* Mg2Cd4S3Se3 [Cm], on the lattice of Mg2Pb4S3Se3: HSE06 hybrid DFT calculated E$_g$^dir 1.390 eV
* α-lead(II) oxide [P4/nmm, tetragonal], under uniaxial strain of -1.5% in the [001] direction: DD-PBE0 calculated E$_g$^dir 3.232 eV [observed: unstrained PbO (P4/nmm): smallest direct gap 2.84 eV (300 K, optical absorption)]
* Li2Pb2S3 [C2/m]: r²SCAN+rVV10 calculated E$_g$^dir 1.376 eV
* Ca$_2$ZrGeN$_4$ [P2/m, monoclinic], external pressure of 4 GPa: GW (G0W0 from r²SCAN) calculated E$_g$^dir 1.696 eV
* CdHgS$_2$ [Pmn2$_1$, orthorhombic], same cell size and shape as CdHgSe$_2$: TASK calculated E$_g$^dir 1.123 eV
* Sr$_2$Ta$_2$O$_7$ (strontium pyrotantalate) [Cmcm, orthorhombic], external pressure of 20 GPa: RS-DDH calculated E$_g$^dir 4.682 eV [observed: Sr2Ta2O7 (Cmcm) at ambient pressure: band gap 4.5 eV]
* Sr$_2$GeO$_4$ (strontium orthogermanate) [Ama2, orthorhombic], (010) biaxial strain, ε$_∥$ = -3%, ε$_⊥$ = 0: HSE06 hybrid DFT calculated E$_g$^dir 5.093 eV
* RbAlSiO$_4$ [I$\bar{4}$, tetragonal], same cell size and shape as KAlSiO$_4$: HSE06 hybrid DFT calculated E$_g$^dir 6.491 eV
* InAlGa2P3As [Pm]: DFT (PBEsol) calculated E$_g$^dir 1.025 eV
* In$_2$Al$_2$GaSb$_4$As [Imm2, orthorhombic]: HSE06 hybrid DFT calculated E$_g$^dir 0.675 eV, hole effective mass (harmonic mean over directions) 0.115 m₀
* Be$_2$SbN$_3$ [Cmc2$_1$, orthorhombic], external pressure of 10 GPa: r2SCAN meta-GGA calculated E$_g$^dir 2.469 eV
* CsAgCl2 [P4/nmm]: LDA (VWN) calculated E$_g$^dir 2.215 eV
* SnGe$_2$N$_4$ [Imma, orthorhombic], (010) biaxial strain, ε = +0.5%: r2SCAN meta-GGA calculated E$_g$^dir 1.165 eV
* La$_6$MoO$_{12}$ [R$\bar{3}$, rhombohedral], external pressure of 4 GPa: HSEsol calculated E$_g$^dir 3.690 eV
* SrGe$_2$Br$_6$ [C2/m, monoclinic]: HSE06 hybrid DFT calculated E$_g$^dir 3.452 eV
* GaAl$_3$As$_4$ [R3m, rhombohedral]: r2SCAN meta-GGA calculated E$_g$^dir 1.698 eV [observed: Ga0.25Al0.75As (alloy, F-43m): smallest direct gap 2.42 eV (300 K, Schottky barrier photoresponse)]